formula	symmetry	system	theory	remark	result	experiment
CdO	P4/nmm	on the lattice of SnO	rev-vdW-DF2	without LO-TO splitting	highest zone-center phonon frequency 548 cm⁻¹	unstrained CdO (rocksalt, Fm-3m): highest zone-centre phonon 262 cm⁻¹ (infrared measurements)
Sn3PbNi12	No. 123	-	PBE	-	computed gap between filled and empty bands at the mesh's k-points, which can be wider than the band gap (0 if under 0.1 eV) 0.00 eV	-